DFT results

crystal, symmetry, system, theory, remark, result, experiment
tin tungstate (SnWO₄), "Pnna, no. 52", iron interstitial defect (Feᵢ), "the study of a defect (r2SCAN, against HSE06's band edges)", -, "ΔHf of the defect at EF = E_VBM + Eg/2 in its most favorable growth limit 0.52 eV; ΔEf of the interstitial (EF at mid-gap, μ of the pure element) 0.40 eV", -
TaRuB, "Pmma, no. 51", (001) surface, r2SCAN+rVV10, -, E_surf 3.55 J m⁻², -
Ga₂BiP, "I-42d, no. 122", magnesium substituting for gallium (MgGa), a hydrogen-like model (on r2SCAN's band mass), a hydrogen-like estimate, acceptor transition level relative to the valence band maximum 0.01 eV; energy separation between the deepest defect level and the nearest band edge 0.01 eV, -
CoRuAl₂, "P4/mmm, no. 123", -, DFT (r2SCAN), the magnetic order is undecided, net magnetic moment μ 0.00 μB/atom, -
yttrium gallium garnet (Y₃Ga₅O₁₂), -, -, DFT-PBEsol, -, cell volume per atom 11.5 Å³/atom, volume = 11.55 Å³/atom (diffraction)
Ni₂In₉, "P6/mmm, no. 191", -, r2SCAN+rVV10, -, net magnetic moment μ 0.00 μB/atom, -
CaMgGe, Pnma, -, DFT (r2SCAN), -, G 43 GPa; tensile modulus 101 GPa, -
Y₂CuGe₃, "Fmmm, no. 69", Zn at infinite dilution, DFT (r2SCAN), -, enthalpy of solution of Zn 0.00 eV; Zn dissolution enthalpy under solute-saturated conditions 0.26 eV; volume change per Zn solute atom 1.3 Å³, -
Ag₃ZnF₆, "P2₁/c, no. 14", -, a search for surface states (r2SCAN), -, calculated energy depth to which empty surface states extend into the bandgap 0.00 eV; calculated extent of occupied surface states into the band gap 0.06 eV; calculated total extent of surface states into the band gap 0.06 eV, -
Zr₇TaC₈, "Fm-3m, no. 225", -, DFT (r2SCAN), -, elongation ratio of the Wulff shape 1; particle flatness (Wulff model) 1; area fraction of the dominant facet family in the Wulff shape 100 %; ⟨γ⟩_Wulff 1.675 J m⁻²; formation energy E_f of 5 nm NPs -0.786 eV per atom; equilibrium morphology sphericity 0.81, -
Cs3Rb(O2)4, I-42m, -, DFT (r2SCAN), -, incompressibility 16 GPa, -
NaSrHfNbO6, F-43m, -, DFT (r2SCAN), -, ε∞ (r2SCAN) 4.49, -
HfCoPt2, P4/mmm, "double counting: fixed, kelvin: 600", "r2SCAN+DMFT at 600 K with a fixed double counting, paramagnetic", -, DMFT spectral gap in the paramagnetic state 0.0 eV, -
Cu₂MgIn₂S₅, "Cm, no. 8", "neutral copper vacancy (VCu), Cu-rich", DFT (r2SCAN), -, defect formation energy 0.36 eV, -
Ag2InAlTe2Se2, C2, -, r2SCAN+rVV10, -, E_form -0.47 eV per atom, -
calcium metaplumbate (CaPbO₃), "Pnma, no. 62", (111) surface, DFT (r2SCAN), -, E_surf 1.15 J m⁻², -
La₁₇Sc₆CrO₃₆, "P1, no. 1", -, DFT (r2SCAN), -, E_form -3.63 eV per atom, -
Sc₂Ni₂Si, "Immm, no. 71", -, DFT-PBEsol, -, ρ_calc 5.22 g/cm³; formation energy with respect to competing phases 22 meV atom⁻¹; electronic density of states at the Fermi level N(EF) 0.85 per eV per atom, -
Sr₂Al₂SiO₇, "P2₁, no. 4", -, DFT (r2SCAN), -, ρ_calc 3.79 g/cm³; formation energy with respect to competing phases -22 meV atom⁻¹; cohesive energy (E_coh) 6.27 eV per atom, -
Y₃Zn₇Ga₄, "C2/m, no. 12", carbon interstitial defect (Cᵢ), DFT (r2SCAN), -, binding energy of an extra carbon atom to the host lattice -1.42 eV; volume change on inserting one C atom 10.3 Å³; change in total magnetization of the cell upon insertion of one C atom 0.00 Bohr magnetons, -
InPS4, I-4, -, r2SCAN+rVV10, -, net magnetic moment μ 0.00 μB/atom, -
Sr₇Cu₁₆VO₂₄, "P1, no. 1", -, r2SCAN+U, the magnetic order is undecided, site magnetic moment (max.) 1.47 Bohr magnetons; saturation magnetization 0.06 T, -
Sc₂SbS, "R-3m, no. 166", -, r2SCAN+rVV10, -, ⟨γ⟩_Wulff 0.67 J m⁻²; area fraction of the dominant facet family in the Wulff shape 100 %; particle flatness (Wulff model) 1; elongation ratio of the Wulff shape 1.03; formation energy E_f of 5 nm NPs -1.451 eV per atom, -
Sr₂ZrSn(BO₃)₄, "R-3, no. 148", (01-18) surface, DFT (r2SCAN), -, E_surf 0.85 J m⁻², -
Sc₃₂N₃₁, "Pm-3m, no. 221", no spin, DFT (r2SCAN), -, ρ_calc 4.27 g/cm³; cohesive energy (E_coh) 6.56 eV per atom; electronic density of states at the Fermi level N(EF) 0.06 per eV per atom, -
HfTiN, Cmmm, "neutral N vacancy, N-rich", DFT (r2SCAN), -, defect formation energy 4.05 eV, -
ZrVSi, P4/nmm, -, DFT-PBEsol, -, G 57 GPa; tensile modulus 152 GPa, -
Cr₁₂P₇, "P-6, no. 174", -, r2SCAN+rVV10, -, ρ_calc 5.86 g/cm³; formation energy with respect to competing phases 24 meV atom⁻¹; cohesive energy (E_coh) 4.10 eV per atom; electronic density of states at the Fermi level N(EF) 0.47 per eV per atom, -
HgCd₂SeS₂, "Imm2, no. 44", -, r2SCAN+rVV10, -, incompressibility 60 GPa, -
YGe₂, "Cmmm, no. 65", -, DFT-PBEsol, -, incompressibility 79 GPa, -
Zr₅Sb₃, "P6₃/mcm, no. 193", (11-22) surface, r2SCAN+rVV10, -, electron work function 3.76 eV, -
kesterite CZTS, -, -, DFT (r2SCAN), -, incompressibility 77 GPa, "bulk modulus = 74 GPa (ordered kesterite, 300 K, high-pressure powder XRD)"